Computed values

compound	space group	functional	G [GPa]	Young's modulus (Y) [GPa]	experiment
Ti3PbB	Pm-3m, cubic	r2SCAN	75	188	-
delafossite CuGaO2	R-3m	r2SCAN+rVV10	66	178	-
Ruddlesden-Popper Ba3Zr2S7	I4/mmm, tetragonal	r2SCAN+rVV10	35	88	Ba3Zr2S7 (P42/mnm): Young's modulus 69 GPa (nanoindentation of a single crystal)
Mg4Ni	P4/nbm, tetragonal	r2SCAN	14	39	-
Li3Al2VO6	C2/m, monoclinic	r2SCAN	88	220	-
LaN2	C2/c, monoclinic	r2SCAN	45	119	-
Sr3Sn5	Cmcm, orthorhombic	r2SCAN	21	52	-
FeCo2	P4/mmm, tetragonal	r2SCAN	115	289	-
TaRuB	Pmma, orthorhombic	r2SCAN+rVV10	159	408	-
Co6Si2B	P-62m, hexagonal	r2SCAN	100	263	-
half-Heusler yttrium platinum antimonide	-	r2SCAN+rVV10	54	140	-
dithallium trisulfide (Tl2S3)	R-3m, rhombohedral	r2SCAN+rVV10	17	45	-